Calculated properties

Within PET-MAD-S 1.6 (machine-learned potential), CrMgBa2O6 (Fm-3m, no. 225) is found to have a Hill shear modulus of 86.89 GPa, a VRH Young's modulus of 215.1 GPa, a Poisson's ratio (Hill) of 0.238, a longitudinal sound speed in the polycrystalline material of 6.510 km/s, a polycrystalline transverse sound velocity of 3.818 km/s and an elastic-constant Debye temperature TD of 543.7 K. Within MS0, Sc2NiAl (P4/mmm) (on the lattice of Sc2NiIn) is found to have a density of electronic states g(E) within roughly 0.2 eV on either side of the Fermi level of 0.575 states/eV per atom. Within MACE-MPA-0+D3(BJ) (machine-learned potential), MgCd5Te6 (R3) is found to have a formation enthalpy of -0.43 eV/atom. Within LDA, InAu2Si3 (P-4m2, no. 115) is found to have a formation enthalpy of 0.14 eV/atom. Within SevenNet-0 (machine-learned potential), Cr2NbTa3 (P4/mmm, no. 123) is found to have a lowest zone-center optical phonon frequency (negative if imaginary) of 55.69 cm^-1. Within LDA, L21 GaCo2Fe (+1.6% (001) biaxial strain) is found to have a magnetic moment of 1.27 Bohr magnetons per atom. Experiment gives unstrained GaCo2Fe (Fm-3m) a saturation moment per atom of 1.29 μB (at 4.2 or 5 K). Within r²SCAN, moncheite (platinum ditelluride) (under +2.25% shear between [1-100] and [11-20]) is found to have a density of electronic states g(E) within roughly 0.2 eV on either side of the Fermi level of 0.378 states/eV per atom, a mean magnitude of the group velocity on the Fermi surface of 5.102 10⁵ m/s, a strain energy per atom of 2.055 meV/atom and a tangential stress of 1.128 GPa. cubic tetranickel nitride (-1.2% (001) biaxial strain) was studied in r²SCAN (remark: without LO-TO splitting), where its ω_max(Γ) equals 639 cm^-1. Zn2Ca3Eu (P4mm, no. 99) was studied in HSE, where its c13 equals 15.98 GPa, its c33 equals 35.17 GPa, its c44 equals 17.58 GPa, its largest single-site spin moment (m_max) equals 7.069 Bohr magnetons, its Poisson's ratio (Hill) equals 0.227 and its longitudinal sound speed in the polycrystalline material equals 3.538 km/s. Within MACE-MPA-0 (machine-learned potential), CoNi2Cu3Sn6 (R-3) is found to have a Hill shear modulus of 36.22 GPa, a VRH Young's modulus of 95.60 GPa, a highest phonon frequency at q = 0 for the cell used in the calculation of 215.3 cm^-1, a ΔE_mix vs. P-3m1 NiCuSn2 and P-3m1 CoCuSn2 of -3.503 meV/atom, a Poisson's ratio (Hill) of 0.320 and a longitudinal sound speed in the polycrystalline material of 4.087 km/s. Sn3PO4F3 (R3, no. 146) was studied in r²SCAN, where its lowest zone-center optical phonon frequency (negative if imaginary) equals 61.19 cm^-1, its mean high-frequency relative permittivity equals 3.372, its n_avg (long-wavelength limit, mean over directions) equals 1.836 and its Δn (ne − no) equals -0.005. Measurements on Sn3PO4F3 (R3) find a size of the birefringence of 0.027 (at 546 nm, polarizing microscope with Berek compensator). Sb6S3Se2Te4 (Cm, no. 8) (at 4.5 GPa) was studied in rVV10, where its cell volume per atom equals 27.4 Å^3/atom. IrPbKH6 (P3m1, no. 156) was studied in rMGGAC, where its calculated Eg (direct) equals 2.726 eV. Within r²SCAN, YInO3 (yttrium indium oxide) (Pnma, no. 62) (+1.6% (010) biaxial strain, out-of-plane dimension fixed) is found to have a calculated Eg (direct) of 3.206 eV. ZnTi3C (Pm-3m, no. 221) was studied in rSCAN, where its cell volume per atom equals 14.3 Å^3/atom. Within HSEsol, Ba2Ir2CoRhB4 (C222) is found to have a bulk elastic modulus of 109 GPa. Within GGA-PBEsol, RuNa2O2Cl4 (I4/mmm, no. 139) is found to have a mean high-frequency relative permittivity of 3.908 and a n_avg (long-wavelength limit, mean over directions) of 1.977. 15R-zinc sulfide (+4.5% (0001) biaxial strain) was studied in GGA-PBEsol (remark: doubtful: a label or description may not fit the structure that was computed), where its average lattice thermal conductivity at 300 K equals 17.14 W/(m·K), its in-plane (⊥ c) lattice thermal conductivity at 300 K equals 17.38 W/(m·K), its c-axis κ_lat at 300 K equals 16.66 W/(m·K) and its mean κ_lat of the monoisotopic crystal at T = 300 K equals 17.83 W/(m·K). Measurements on unstrained ZnS (phase not stated) find a thermal conductivity of 27 W/(m K) (grade ZnS(m)) and a thermal conductivity of 27 W/(m K) (polycrystal, CVD, multispectral grade). Measurements on unstrained ZnS (wurtzite, P63mc) find a thermal conductivity of 27 W/(m K) (in the basal plane). Within r²SCAN, Mn (manganese) (R-3m, no. 166) (+1% (0001) biaxial strain) is found to have a length of lattice vector a of 2.482 Å, a lattice parameter c of 17.81 Å, a D_calc of 8.642 g/cm3, an average nearest-neighbor distance ⟨dNN⟩ of 2.439 Å, a minimum distance from Mn to its nearest neighbors of 2.439 Å and a maximum first-shell Mn–neighbour separation r_max of 2.482 Å. In experiments on unstrained Mn (I-43m), the density is 7.39 g/cm³ (298 K). PdV5 (Cmmm, no. 65) (at 4.5 GPa) was studied in MACE-MPA-0 (machine-learned potential), where its cell volume per atom equals 13.3 Å^3/atom. half-Heusler RuTaSb (+2.4% uniaxial strain parallel to [001]) was studied in LDA, where its cell volume per atom equals 18.8 Å^3/atom. Within r²SCAN, AuSr2O4 (I4/mmm, no. 139) (remark: doubtful) is found to have a density of electronic states g(E) within roughly 0.2 eV on either side of the Fermi level of 0.073 states/eV per atom. Within LDA, SnPt2S6 (C2/m) is found to have a calculated Eg of 1.10 eV. LaTeO (I4/mmm, no. 139) was studied in GGA-PBEsol, where its Hill shear modulus equals 21.03 GPa, its VRH Young's modulus equals 57.21 GPa, its c11 equals 125.0 GPa, its c12 equals 51.49 GPa and its c13 equals 38.66 GPa.